Calculations on the (001) surface of Mg2Au3Ag4 in C2/m (8.1 Å film) with HSE06 (remark: doubtful: it includes the strain energy of another functional's geometry) yield a surface energy of 1.07 J/m².
With r2SCAN, we obtain for a (110) slab of Rh₂ZnGe in Fm-3m (film thickness 10.6 Å) a surface energy of 1.24 J/m².
Calculations on a (10-11) slab of RhPt in R-3m (film thickness 9.4 Å) with r2SCAN yield a work function of 5.36 eV.
Calculations on Ni replacing Si (site 2 of 3) in beta′-Mg₉Si₅ (1/10 substitution) with r2SCAN yield a density of states within about 0.4 eV of the Fermi level of 0.220 states/eV per atom.
With PBEsol, we obtain for Ru substituting for Rh in Rh2Cu2Zn3 in R-3m (12.5% Ru) a density of states within about 0.4 eV of the Fermi level of 0.550 states/eV per atom.
With r²SCAN-L, we obtain for Te substituting for P in Ta4CoP in I422 (1 in 4) a density of states within about 0.4 eV of the Fermi level of 0.626 states/eV per atom.
With PBEsol, we obtain for Mg₂GaPN₄ in Pmn2₁ a mean electron effective mass of 0.31 electron masses.
Calculations on Ge replacing Si in Ba₃Ga₄Si₂ in C2/m (1/6 substitution) with r2SCAN yield a density of states within about 0.4 eV of the Fermi level of 0.414 states/eV per atom.
With PBEsol, we obtain for a (110) slab of half-Heusler GdPdBi (film thickness 11.8 Å) a work function of 3.68 eV.
With MS-B86bl, we obtain for the (110) surface of VPd2Au2 in I4/mmm (7.8 Å film) (remark: doubtful: it includes the strain energy of another functional's geometry) a surface energy of 1.51 J/m².
Calculations on a (100) slab of Hf₃NbCN₂ in Imm2 (film thickness 11.1 Å) with r2SCAN yield a density of states within about 0.2 eV of the Fermi level of 0.478 states/eV per atom.
Calculations on a (100) slab of CaMgGa₂Al in I-4m2 (film thickness 6.4 Å) with r2SCAN yield a work function of 3.88 eV.
Calculations on a neutral Ge vacancy defect (site 5 of 7) in Ge₇S₃Se₄ in Cm (42-atom host supercell, chemical potentials taken from the elemental phases) with MACE-MPA-0 (machine-learned potential) yield a formation energy of -0.36 eV.
Calculations on a neutral Zn vacancy (site 1 of 5) in Ca2Zn7Ga in P-4m2 (30-atom cell) with PBEsol yield a density of states within about 0.4 eV of the Fermi level of 0.426 states/eV per atom.
With r2SCAN, we obtain for a neutral Zr vacancy defect (site 2 of 2) in ZrCuGa in Imm2 (24-atom host supercell, chemical potentials taken from the elemental phases) a formation energy of 3.35 eV.
Calculations on YGa₃N₄ in Pmm2 with PET-MAD-S 1.6 (machine-learned potential) yield a volume of 12.8 Å³ per atom.
Calculations on a (010) slab of Sc₂Fe₂CSn₂ in C2/m (film thickness 5.1 Å) with r²SCAN+rVV10 yield a net magnetic moment of 0.56 μB per atom.
With HSE06, we obtain for a (100) surface slab of BaMg₂Ge₂ (thickness ≈ 9 Å, Zn substituted for the outermost Mg) (remark: doubtful) a work function of 3.34 eV.
With r2SCAN, we obtain for Zr replacing vanadium in Nb₇V in I4/mmm (1/4 substitution) a lattice constant a of 4.654 Å, a lattice constant c of 13.11 Å, a mean distance from the doped site to its 8 nearest neighbours of 2.915 Å and a change in volume per atom of 1.605 %.
With PBEsol, we obtain for a (0001) slab of Ni3Ti-type TiPt₃ (film thickness 11.2 Å) a work function of 5.32 eV. Experimentally, TiPt3 (Pm-3m) has a work function of 5.02 eV (single crystal, (111) face, ultraviolet photoelectron spectroscopy).
With r2SCAN, we obtain for Hf₂Ir in I4/mcm a density of states within about 0.4 eV of the Fermi level of 0.831 states/eV per atom.
With r²SCAN+D3(BJ), we obtain for neutral Te on the S site (site 3 of 3) in Mo₃ReS₆Te₂ in Pmm2 (24-atom host supercell, chemical potentials taken from the elemental phases) a formation energy of 1.17 eV.
With r²SCAN+SOC, we obtain for a (100) slab of LaIr₂GeP in P4/nmm (film thickness 6.2 Å) a density of states within about 0.2 eV of the Fermi level of 0.590 states/eV per atom.
With PBEsol, we obtain for KRbCdSiS₄ in I222 a volume of 24.5 Å³ per atom.
With PBEsol, we obtain for a (11-20) slab of Mg₂STe in R3m (film thickness 8.5 Å) an ionization potential of 5.75 eV.
Calculations on a neutral V-on-Ti antisite in Ti2VC in P63/mmc (32-atom cell, from the pure elements) with PBEsol (remark: doubtful: the cells may differ in a second way, such as a distortion that only some of them made, so their differences needn't come from the stated change) yield a formation energy of 0.11 eV.
Calculations on a (11-20) slab of BaGeOsO₆ in P312 (film thickness 7.7 Å) with vdW-DF3-opt1 (remark: doubtful: it includes the strain energy of another functional's geometry) yield a surface energy of 0.65 J/m².
With HSE06, we obtain for Sn2Sb2Se5 in P-3m1 a calculated widest gap near the Fermi level of 0.365 eV and a calculated gap between filled and empty levels of 0.365 eV.
Calculations on Sc8C2N3 in C2/m with HSE06 (remark: doubtful: it includes the strain energy of another functional's geometry) yield a formation energy of -1.25 eV per atom.
Calculations on the (100) surface of Mg2LaZn4 in I4/mmm (10.4 Å film) with r²SCAN+SOC (remark: doubtful) yield a density of states within about 0.2 eV of the Fermi level of 0.451 states/eV per atom.
Calculations on MgCd₅S₂Se₄ in Cm with HSE06 yield a mean distance from Cd to its 4 nearest neighbours of 2.629 Å.
With LDA, we obtain for a neutral Mg vacancy defect (site 2 of 2) in MgZn₂O₃ in Amm2 (24 atoms/cell) (remark: doubtful: the moment doesn't fit the electron count, so bands are partly filled on this k-mesh) a net spin moment of the cell of 1.798 μB and a largest spin moment on one atom of 0.387 μB.